Computed values

Q: What does WC give for SnY4AsS2 in P2/m?
A: The heat of formation is -1.71 eV per atom.

Task: estimate the SevenNet-0 (machine-learned potential) result for AuCu2GeTe4 in Aem2.
Answer: transverse acoustic velocity vT in polycrystalline form 0.992 km/s and θD^el 110.5 K

Task: estimate the r2SCAN+rVV10 result for bcc strontium.
Answer: bulk elastic modulus 11 GPa
As measured, Sr (Fm-3m) has a bulk modulus of 11.6 GPa (298 K, isothermal).

Task: estimate the HSE06 hybrid DFT result for Nb13CuO33 in C2/m.
Answer: a 22.55 angstrom, unit cell dimension b 3.796 angstrom, c 15.44 angstrom, theoretical density 4.522 g/cm3, avg. NN distance rNN 1.850 angstrom and lattice parameter β (conventional cell) 91.43 deg
Experiment gives Nb13CuO33 (C2/m) a = 22.485, b = 3.818, c = 15.378 Å (single crystal, 294 K, single-crystal diffraction, on the paper's own axes).

Q: What does DFT (PBEsol) give for Co2Lu2Y2Mg3 in C2/m (C2/m order with 42% unlike pairs)?
A: The DOS near EF (about ±0.4 eV) is 0.898 states/eV per atom and the energy relative to the P2/m ordering is -6.413 meV per atom.

Q: What does r2SCAN+D3(BJ) give for As2Te5 in C2/m (+2% biaxial strain in the (100) plane)?
A: The calculated band gap is 0.00 eV.

Task: estimate the r2SCAN+rVV10 result for InZnN in P4/nmm.
Answer: DOS near EF (about ±0.2 eV) 0.323 states/eV per atom

Task: estimate the evGW0@PBEsol result for Hf2TeOH2Br2 in Pm.
Answer: E_onset (α = 10 μm⁻¹) 3.061 eV, reflectance R at λ = 589 nm 20.56 %, n(589 nm) 2.659, imaginary refractive index (589 nm) 0.000, n(193 nm) 2.537 and imaginary refractive index (193 nm) 1.667

Task: estimate the r2SCAN+rVV10 result for MnCa2SbO6 in C2/m (remark: not the ground state).
Answer: reciprocal of the direction-averaged inverse hole effective mass 1.407 m₀ and max. atomic spin moment ms 3.425 Bohr magnetons

Task: estimate the r2SCAN meta-GGA result for WMo2Ge2 in P4/mbm.
Answer: C33 297.1 GPa, C44 131.1 GPa, Poisson's ratio νH in the Hill approximation 0.361, vL (polycrystal) 5.314 km/s, transverse acoustic velocity vT in polycrystalline form 2.481 km/s and θD^el 335.9 K

Task: estimate the DFT (PBEsol) result for gamma′-trinickel aluminide (-0.8% uniaxial strain along [111]).
Answer: DOS near EF (about ±0.2 eV) 0.897 states/eV per atom, mean carrier speed at the Fermi energy 2.377 10⁵ m/s, degree of spin polarisation around EF -37.01 %, max. atomic spin moment ms 0.252 Bohr magnetons, E_strain 0.783 meV per atom and longitudinal stress in uniaxial tension (+) or compression (−) -2.882 GPa
Experimentally, unstrained Ni3Al (cubic Cu3Au type (L1_2), Pm-3m) has an ordered moment of 0.075 μB (for Ni, magnetisation).

Task: estimate the vdW-DF result for Ti6C3N2 in C2/m (-1% biaxial strain in the (010) plane).
Answer: DOS near EF (about ±0.4 eV) 0.364 states/eV per atom

Q: What does DFT-LDA give for AgCu5P in P4/mmm (+4.5% shear strain between [110] and [001])?
A: The calculated band gap is 0.00 eV.

Q: What does r2SCAN meta-GGA give for LaCsAs in Imm2?
A: The calculated band gap is 0.00 eV.

Task: estimate the MACE-MPA-0 (machine-learned potential) result for Pd2BaTe4 in P2_1/m.
Answer: average volume per atom 32.1 Å3/atom

Task: estimate the PET-OMat-S (machine-learned potential) result for HfAg2S2Se in C2/m (+2% uniaxial strain along [010]).
Answer: average volume per atom 23.8 Å3/atom

Task: estimate the PBEsol+DMFT result for MAX-phase GaV2C.
Answer: largest local d moment surviving at long times in the paramagnet 0.159 Bohr magnetons, maximum instantaneous local moment of a d shell 1.795 Bohr magnetons and ratio of the quasiparticle effective mass to the band mass 1.212

Task: estimate the PET-OMat-S (machine-learned potential) result for BiTiPb2Se6 in R-3.
Answer: bulk elastic modulus 36 GPa

Q: What does DFT-LDA give for Co2BC3 in Fmmm (remark: doubtful)?
A: The max. atomic spin moment ms is 0.001 Bohr magnetons and the degree of spin polarisation around EF is -8.81 %.

Q: What does r2SCAN0 give for AlGa4BAs6 in P3m1 (on the lattice of Ga4AlBP6)?
A: The calculated direct band gap is 1.907 eV.

Q: What does rVV10 give for lithium hexafluorotantalate in P4_2/mcm?
A: The calculated band gap is 5.90 eV.

Task: estimate the G0W0+BSE result for dicalcium lead tetraoxide in I4/mmm (on the lattice of Ca2ZrO4).
Answer: n at 589 nm including e–h interaction 2.124

Q: What does DFT (PBEsol) give for InBAsSb in P4/mmm (remark: without LO-TO splitting)?
A: The highest phonon wavenumber at q = 0 (without LO–TO splitting) is 224 cm-1.

Task: estimate the DFT (PBEsol) result for In4Cu in I4_1/a.
Answer: average volume per atom 22.3 Å3/atom

Q: What does HSE06 hybrid DFT give for Zr3Si2GeN8 in Cm (at 10 GPa)?
A: The average volume per atom is 10.5 Å3/atom.

Task: estimate the DFT-LDA result for Zn5MgS4Te2 in R3.
Answer: heat of formation -0.81 eV per atom

Q: What does r2SCAN meta-GGA give for Co7Cu5 in P3m1 (on the lattice of Ru5Co7)?
A: The DOS near EF (about ±0.4 eV) is 0.721 states/eV per atom, the degree of spin polarisation around EF is -59.94 % and the max. atomic spin moment ms is 1.986 Bohr magnetons.

Task: estimate the OFR2 result for SnMg2Si2O8 in C2/m (remark: doubtful: it includes the strain energy of another functional's geometry).
Answer: heat of formation -2.44 eV per atom

Q: What does SevenNet-l3i5 (machine-learned potential) give for BaBi2Sc2S7 in R32?
A: The wavenumber of the lowest-lying optical phonon at the Brillouin zone centre (negative if imaginary) is -46.36 cm-1.

Q: What does DFT (PBEsol) give for Li2C2N2SeS in Pm?
A: The electron effective mass m* is 1.44 m₀.

Task: estimate the SOGGA11 result for FeV2 in P-3m1.
Answer: heat of formation -0.09 eV per atom

Q: What does GFN1-xTB (tight binding) give for GeBi2Te4 in R-3m (R-3m order with 20% unlike pairs)?
A: The average volume per atom is 28.5 Å3/atom.